Computed values

monoclinic Ba₂NiGe₂ [C2/m] by r²SCAN -> formation energy from the elements -0.5 eV per atom
ScHfOs2 [Fm-3m], (100) surface by PBEsol -> specific surface energy 3.0 J/m^2
orthorhombic NiSi [Immm] by r²SCAN -> formation energy from the elements -0.4 eV per atom; vs measured: NiSi (Pnma): formation enthalpy = -89.6 kJ/mol (298 K)
orthorhombic MnNi₈Ga₇ [Pmmm] by r²SCAN -> mass density 8.78 g/cm3, decomposition energy ΔEd (compound minus competing phases) 34 meV per atom, energy of cohesion 4.14 eV per atom, electronic DOS g(EF) 0.46 per eV per atom
TbCu4Cd [F-43m], (111) surface by r²SCAN -> r2SCAN molecular adsorption energy of CH₄ -0.22 eV
tetragonal Zr₂Ti₅Al₁₃ [P4/mmm], (113) facet by r²SCAN -> electron work function 4.2 eV
orthorhombic CaLaAlSiN₄ [Pca2₁] by an estimate of Ce³⁺'s light (PBEsol ΔSCF and a learned potential's force constants) -> estimated Stokes shift for trivalent cerium 0.50 eV, estimated PL linewidth of each Ce(III) doublet component at T = 300 K 282 meV
Pt8Ag14F [R-3m] by r²SCAN -> theoretical Eg 0.0 eV
orthorhombic LaSm₂Co [Pnma] by r²SCAN (remark: 4f moments left out) -> site magnetic moment (max.) 0.07 Bohr magnetons, saturation magnetic polarisation Js 0.03 T, absolute DOS spin polarization at EF 32 %
Zn7PdTa16O48 [Cmmm] by r2SCANh -> mass density 8.50 g/cm3
triclinic KAg₂₃GdAl₇F₄₈ [P1] by r²SCAN -> formation energy from the elements -2.3 eV per atom
orthorhombic MgSiP₂ [Pna2₁] by HSE06 -> theoretical smallest direct gap 2.65 eV; vs measured: MgSiP2 (I-42d): band gap = 2.2 eV